Computed values

CdP4 (cadmium tetraphosphide) (P21/c) | r2SCAN+rVV10 | formation energy from the elements: -0.1 eV/atom
Ba4LaO5 (I4/m) | Meep, on r2SCAN | 365 nm extinction ratio as a wire-grid polarizer: 0.4 dB | wire-grid polarizer transmittance at 365 nm: 95 %
AlHgSr (Pnma) | r2SCAN | density ρ: 6.71 g/cm3 | energy relative to competing phases: 28 meV atom⁻¹ | cohesive energy of the solid: 2.38 eV/atom | DOS at EF: 0.56 per eV per atom
GeTe (germanium monotelluride) (Pnma) | r2SCAN | formation energy from the elements: 0.0 eV/atom [expt.: GeTe (R3m): formation enthalpy = -49.6 kJ/mol, or -0.257 eV per atom (at 298 K)]